First-principles data

Compound  Space group  Case  Method  Remark  Result  observed
ordered Al2Se1.5S0.5Te  Cm, No. 8  -  PBEsol  -  effective mass of electrons 0.37 m₀  -
Ag3 Sb1 Te4  C2/m, No. 12  neutral Te-site vacancy (V_Te) (next to 5 Ag and 1 Sb), 24-atom cell, from the pure elements  PET-MAD-S 1.6 (machine-learned potential)  -  defect formation energy 0.5 eV  -
Cr1 N3 Ti1 W1  P3m1, No. 156  neutral antisite Cr on the W sublattice (Cr_W), 24-atom cell  vdW-DF2  doubtful  D(E) averaged from about 0.4 eV below to about 0.4 eV above EF 0.557 states/eV per atom; spin polarisation in the vicinity of the Fermi level 14.47 %; total spin magnetic moment of the cell 1.894 Bohr magnetons; largest local spin magnetic moment μ_spin 1.026 Bohr magnetons  -
Ag2 Au4 Cd3  C2/m, No. 12  -  r2SCAN  -  E_f -0.1 eV/atom  -
fergusonite yttrium orthoniobate  -  Na substituting for Nb (Na_Nb), 1 in 4  PBEsol+SOC  doubtful  calculated largest Eg near the Fermi energy 2.726 eV  undoped YNbO4 (monoclinic fergusonite, C2/c): band gap 4.55 eV (powder, UV-vis diffuse reflectance)
Ge5 S3 Sn1 Te3  P1, No. 1  P substituting for Te (P_Te) (site 3 of 3), 1 in 12  PBEsol  -  a-axis length 4.028 Å; b lattice parameter 6.736 Å; lattice parameter c 11.03 Å; avg. dopant–NN distance (6 neighbors) 2.638 Å; volume change per atom -2.344 %  -
Hf3Zr2C2N3  C2/m  -  HSEsol+SOC  -  D(E) averaged from about 0.4 eV below to about 0.4 eV above EF 0.188 states/eV per atom  -
Ir3 Nb1(0001) slab  P6_3/mmc, No. 194  8.9 Å film  r²SCAN+SOC  -  work function φ 5.4 eV  -
La1 Ru2 Sb2  P4/nmm, No. 129  neutral Ru-site vacancy (V_Ru) (5-fold site), 30-atom cell  optB88-vdW  -  D(E) averaged from about 0.4 eV below to about 0.4 eV above EF 0.643 states/eV per atom  -
Ca3LaPt8  Cm  Sr substituting for Ca (next to 4 Ca and 12 Pt), 1 in 9  r²SCAN+SOC  doubtful: it includes the strain energy of another functional's geometry  substitution energy 0.3 eV  -
Li1 Mn1 Sb1  P4/nmm, No. 129  neutral antisite Sb on the Mn sublattice (Sb_Mn), 24-atom cell  AM05  -  calculated E_gap (HOMO-LUMO) 0.000 eV  -
ordered ZnS0.2Se0.8  I-4, No. 82  -  LDA  -  E_f -0.6 eV/atom  -
Co1 O6 Pt1 Sr2(100) slab  I4/m, No. 87  10.5 Å film  HISS  -  magnetization M 0.3 μB/atom  -
Fe1 Sn2 Y6(10-10) slab  P-62m, No. 189  20.9 Å film  HSE06  -  calculated bandgap energy 0.0 eV  -
Sr3NiAl3Ge2  P-62m  Sn substituting for Al, 11.1% Sn  r2SCAN  -  a-axis length 7.266 Å; lattice parameter c 4.507 Å; avg. dopant–NN distance (6 neighbors) 2.929 Å; volume change per atom 1.258 %  -
As5 Bi1 Y6  C2/m, No. 12  -  r2SCAN  -  E_f -1.7 eV/atom  -